MgCrO4 (C2/m): calculated and measured properties

Volume. Calculations give 12.34 Å³/atom with DFT (r2SCAN), 12.21 Å³/atom with r2SCAN+rVV10 and 12.39 Å³/atom with hybrid DFT (HSE06). Experiment gives 12.47 Å³/atom (diffraction).